When Cu7W in Fm-3m, cubic (in the WRh7 lattice) is calculated with mBEEF, the spin polarisation near the Fermi level is 16.93 %.
When Sc2Hg3Sb4 in P-43m (+3.6% uniaxial strain along [110], other dimensions held) is calculated with PBEsol (remark: doubtful: the gap is so narrow that the bands may be inverted), the hole effective mass (harmonic mean over directions) is 0.114 m0.
We ran HSE06 on InAgAu2 in I4/mmm, tetragonal (remark: without LO-TO splitting) and found that its highest phonon wavenumber at q = 0 (without LO–TO splitting) is 137 cm-1.
We ran HSE06 on CuMg3N in Pm-3m, cubic and found that its formation energy per atom is -0.24 eV per atom.
When spinel Ga2ZnO4 (+1.6% strain applied along the [001] axis) is calculated with PBEsol, the mean atomic volume is 10.4 Å^3/atom.
When PdAgCo4 in P4/mmm, tetragonal is calculated with PBEsol, the net magnetization is 1.15 Bohr magnetons per atom.
We ran LDA (VWN) on ordered In0.5Ga0.5S0.5Te0.5 in P3m1, trigonal and found that its computed energy gap is 0.00 eV.
We ran r²SCAN on AlSc4YN6 in P3m1, trigonal and found that its c13 is 92.77 GPa, its c33 is 451.9 GPa, its c44 is 141.9 GPa, its ν_H is 0.218, its polycrystalline longitudinal sound velocity is 9.334 km/s and its polycrystalline shear wave velocity is 5.602 km/s.
When InAlO2 in Cm is calculated with HSE06, the computed E_g^dir is 1.607 eV.
When Mn3N2 in I4/mmm is calculated with rMS-RPBEl (remark: not the ground state), the net magnetization is 1.50 Bohr magnetons per atom.
We ran HSE06+D3 on Hf2Zr2Se7Te in Pm (+0.75% uniaxial strain along [100]) and found that its longest Hf bond length in the first coordination shell is 2.875 Å and its average transverse strain is -0.129 %.
We ran rMS-RPBEl on Mn2TmGe2 in I4/mmm, tetragonal ((110) in-plane biaxial strain of -3%) and found that its DOS near E_F (about ±0.2 eV) is 1.232 states/eV per atom, its spin polarisation near the Fermi level is -72.79 % and its largest on-site spin moment is 2.261 Bohr magnetons. In experiments on unstrained Mn2TmGe2 (I4/mmm), the ordered moment is 6.63 μB (polycrystal, for Tm, 2 K, neutron powder diffraction).
When ZrGa3 in I4/mmm is calculated with LDA, the DOS near E_F (about ±0.2 eV) is 0.271 states/eV per atom and the average band velocity magnitude at E_F is 7.418 10⁵ m/s.
We ran PET-OMAD-S (machine-learned potential) on AlAg2BaSe4 in I-42m, tetragonal and found that its formation energy per atom is -0.82 eV per atom.
We ran mBEEF on Y2Mg in I4/mmm, tetragonal and found that its DOS near E_F (about ±0.2 eV) is 0.941 states/eV per atom and its average band velocity magnitude at E_F is 2.373 10⁵ m/s.
We ran PBEsol on Ba4Pd4Li3AgZn4 in R3m and found that its incompressibility is 42 GPa.